First-principles data

monoclinic Pd2NbTe3 in P2_1/m, No. 11
functional: r2SCAN+rVV10
atomic volume: 24.6 A^3/atom

rhombohedral GaLiRb2F6 in R-3m, No. 166
functional: r2SCAN+rVV10
atomic volume: 13.7 A^3/atom
experiment: volume 14.17 Å³/atom (diffraction)

monoclinic MgBa4 in C2/m, No. 12
functional: r2SCAN
atomic volume: 58.1 A^3/atom

Pd5Se in C2/m
functional: r2SCAN
atomic volume: 15.4 A^3/atom

Ag3Sb in Pmmn
functional: r2SCAN
atomic volume: 19.5 A^3/atom
experiment: volume 19.03 Å³/atom (diffraction)

tetragonal InHfRh2 in I4/mmm, No. 139
functional: r2SCAN
atomic volume: 16.6 A^3/atom

tetragonal PtSe in P4_2/mmc, No. 131
functional: r2SCAN+rVV10
atomic volume: 21.4 A^3/atom

hexagonal Ga2Ni3Nd in P-62m, No. 189
functional: r2SCAN
atomic volume: 15.4 A^3/atom

orthorhombic Ga5Ni3Zr2 in Cmc2_1, No. 36
functional: r2SCAN
atomic volume: 14.9 A^3/atom

AgMgGaTe3 in C222
functional: r2SCAN+rVV10
atomic volume: 31.2 A^3/atom

Hg2Cd3SeS4 in I-4m2
functional: r2SCAN+rVV10
atomic volume: 25.9 A^3/atom

monoclinic Al7Cu4SbO16 in P2/m, No. 10
functional: r2SCAN+U
atomic volume: 9.9 A^3/atom

monoclinic Mo2Ti2C3 in C2/m, No. 12
functional: r2SCAN
atomic volume: 11.3 A^3/atom

TaPd5Au2 in I4/mmm
functional: r2SCAN
atomic volume: 15.8 A^3/atom

tetragonal ReTaHf in P4/nmm, No. 129
functional: r2SCAN
atomic volume: 18.0 A^3/atom

rhombohedral CsZn2BO3Cl2 in R32, No. 155
functional: HSE06
atomic volume: 23.4 A^3/atom

orthorhombic CeRb2F6 in Cmcm, No. 63, no spin
functional: r2SCAN
atomic volume: 17.4 A^3/atom

hexagonal Hf5Ge3B in P6_3/mcm, No. 193, no spin
functional: r2SCAN
atomic volume: 17.2 A^3/atom

monoclinic ReNa3N3 in P2_1/c, No. 14
functional: r2SCAN
atomic volume: 15.0 A^3/atom

hexagonal perovskite Ta4Ba5O15
functional: r2SCAN
atomic volume: 14.4 A^3/atom
experiment: volume 14.23 Å³/atom (diffraction)

Pb15Zr16MoO48 in P1
functional: r2SCAN
atomic volume: 14.4 A^3/atom

Cd5TeS4 in I-4
functional: r2SCAN
atomic volume: 27.0 A^3/atom

CaAl2Si2-type Cd2BaAs2
functional: r2SCAN
atomic volume: 27.7 A^3/atom

CaIr6Si4 in P-6m2
functional: r2SCAN
atomic volume: 14.7 A^3/atom

tetragonal Sn16Zn15AuSb32 in P-4, No. 81
functional: PBEsol
atomic volume: 31.1 A^3/atom

orthorhombic Cs2S3 in Cmc2_1, No. 36
functional: HSE06
atomic volume: 36.2 A^3/atom
experiment: volume 34.21 Å³/atom (diffraction)

Ga2Ca3Si3O12 garnet
functional: r2SCAN+rVV10
atomic volume: 10.7 A^3/atom
experiment: volume 10.85 Å³/atom (diffraction)

tetragonal AgPd2Mg in I4/mmm, No. 139
functional: r2SCAN
atomic volume: 15.8 A^3/atom

trigonal Sn2Ti6N in P-3m1, No. 164
functional: r2SCAN
atomic volume: 16.2 A^3/atom

orthorhombic Co2FeLu2 in Immm, No. 71
functional: r2SCAN
atomic volume: 16.9 A^3/atom

orthorhombic Zr4InSr23O32 in Cmmm, No. 65
functional: r2SCAN0
atomic volume: 17.1 A^3/atom

orthorhombic InSbO4 in Cmmm, No. 65
functional: r2SCAN+rVV10
atomic volume: 12.2 A^3/atom